Crystal  Space group  Theory  Average volume per atom [Å^3/atom]  observed
AgF2H  R-3m  DFT-r2SCAN  13.9  -
B2PN  Amm2  GFN1-xTB (tight binding)  11.8  -
Ag4CuIn  P4/mmm, No. 123  MACE-MPA-0 (machine-learned potential)  17.9  -
ZrNbSb  Pnma, No. 62  MACE-MPA-0 (machine-learned potential)  20.9  -
SrAuSbSe3  P21/m  PET-OMAD-S (machine-learned potential)  24.9  -
InGaAl4P6  P1, No. 1  DFT-r2SCAN  21.2  -
Sr4Zn  I4/m, No. 87  DFT-PBEsol  41.8  -
RuB  P-6m2, No. 187  HISS  9.7  -
Ti4Cu9Ag3  Pm-3m, No. 221  EAM (force field)  14.6  -
CoIrGeSi3  Cm, No. 8  DFT-r2SCAN  14.4  -
MnCo2Se6  C2/m, No. 12  r²SCAN+rVV10  18.7  -
A15 Nb3Ga  Pm-3n  PET-OMat-S (machine-learned potential)  17.5  volume 17.21 Å³/atom (diffraction)